First-principles data

Calculations on In₃GaSe₃S (Cm) (-1% biaxial strain in the (100) plane) with DFT-r2SCAN yield a theoretical band gap E_g of 1.30 eV.
Calculations on HNiTe2 (Pmn21) with r2SCAN+rVV10 yield a reflectivity R(λ = 589 nm) of 47.28 %, a n(589 nm) of 2.416, a n(193 nm) of 1.872 and an extinction coefficient k at 193 nm of 1.511.
With DFT-PBEsol, we obtain for Pt₅CoAl₄ (P4/mmm) an E_form of -0.76 eV/atom.
Calculations on MnReB₈ (P2/m) with PET-OMat-S (machine-learned potential) yield an E_form of -0.16 eV/atom.
As measured, C14H8Hg2I4S6 (P-1) has a volume of 17.91 Å³/atom (100 K, diffraction). Calculations on C₁₄H₈Hg₂I₄S₆ (P1̄) with rVV10 yield a mean atomic volume of 17.9 Å^3/atom.
Calculations on CdIn₂O₄ (R3m) with EV93 yield a theoretical E_g^dir of 0.879 eV.
Calculations on Na₃CrH₆ (C2/m) (-1% biaxial strain in the (001) plane) with DFT-PBEsol yield a mean atomic volume of 10.9 Å^3/atom.
Calculations on FePt₃ (I4/mmm) (-1.5% biaxial strain in the (001) plane) with DFT-PBEsol yield a mean biaxial stress (tension positive) of -4.936 GPa.
Calculations on YAgTe₂ (P3̄m1) with PET-OMat-S+D3(BJ) (machine-learned potential) yield a bulk modulus K of 56 GPa.
Experimentally, Xe (solid, Fm-3m) at ambient pressure has a refractive index of 1.49 (40 K). Calculations on Xe (Im3̄m) (at 1.5 GPa) with QSGW yield an onset of the high-absorption region (α ≥ 10/μm) of 10.39 eV, a reflectivity R(λ = 589 nm) of 4.674 %, a n(589 nm) of 1.552, an extinction coefficient k at 589 nm of 0.000, a n(193 nm) of 1.667 and an extinction coefficient k at 193 nm of 0.000.
Calculations on tetragonal YC₂ (I4/mmm) with HISS yield a density of states within about 0.2 eV of the Fermi energy of 0.210 states/eV per atom and an average Fermi velocity of 10.88 10⁵ m/s.
With r2SCAN-L, we obtain for SrW₂S₆ (C2/m) a mean atomic volume of 23.8 Å^3/atom.